DFT results

r2SCAN+rVV10 gives LaMg5Ga2 (Immm) a volume of 22.9 Å³/atom. r2SCANh predicts that MgGa2SnN4 (Pc) has a volume of 12.4 Å³/atom. DFT (r2SCAN) gives ThLa₄N₄ (#166) a volume of 20.9 Å³/atom. r2SCAN+U gives NaCaMnO4 (Pnma) a volume of 14.0 Å³/atom. DFT (r2SCAN) gives PbGeO3 (R-3) a volume of 17.1 Å³/atom. Experimentally, PbGeO3 (R-3) has a volume of 17.08 Å³/atom (293 K, diffraction). DFT (r2SCAN) gives Zn₄Pd₂Sr (#136) a volume of 17.6 Å³/atom. DFT (r2SCAN) predicts that cubic Laves phase Ir₂Th has a volume of 18.8 Å³/atom. Experimentally, it has a volume of 18.60 Å³/atom (diffraction). r2SCAN+rVV10 predicts that V₂TeSe₃ (#6) has a volume of 21.8 Å³/atom. r2SCAN+rVV10 gives In₁₅LaSb₁₆ (#8) a volume of 35.1 Å³/atom. DFT (r2SCAN) predicts that AuY₅Te₄ (#87) has a volume of 29.0 Å³/atom. DFT (r2SCAN) predicts that Al₂Ga₂Pr (#139) has a volume of 19.8 Å³/atom. r2SCAN+rVV10 gives MoSc₃N₄ (#217) a volume of 10.8 Å³/atom. HSE06+D3 predicts that InAsO₃ (#148) has a volume of 14.6 Å³/atom. DFT (r2SCAN) gives MoScO₄ (#12) a volume of 11.5 Å³/atom. DFT (r2SCAN) predicts that Sc3Mn2Ga6 (Pnma) has a volume of 16.8 Å³/atom. In the lab, Sc3Mn2Ga6 (Pnma) shows a volume of 16.56 Å³/atom (diffraction). DFT (r2SCAN) gives CoSmSi₂ (#63) a volume of 16.7 Å³/atom. DFT (r2SCAN) gives Hf₂₄Si₇CO₆₄ (#111) a volume of 10.5 Å³/atom. DFT-PBEsol predicts that fluorite-type CuAl2 (Fm-3m) has a volume of 15.7 Å³/atom. Experimentally, CuAl2 (I4/mcm) has a volume of 14.96 Å³/atom (diffraction). hybrid DFT (HSE06) predicts that Ca23Ge4AsO32 (P1) has a volume of 13.9 Å³/atom. DFT (r2SCAN) gives Zr₆C₂N (#164) a volume of 17.1 Å³/atom. DFT (r2SCAN) gives ZnHg₃Se₄ (#121) a volume of 27.6 Å³/atom. DFT (r2SCAN) gives Th₂C (#166) a volume of 24.9 Å³/atom. DFT (r2SCAN) gives ZrY₅N₆ (#12) a volume of 14.1 Å³/atom. DFT (r2SCAN) predicts that Rh₂Mg₃Y₄ (#10) has a volume of 24.8 Å³/atom.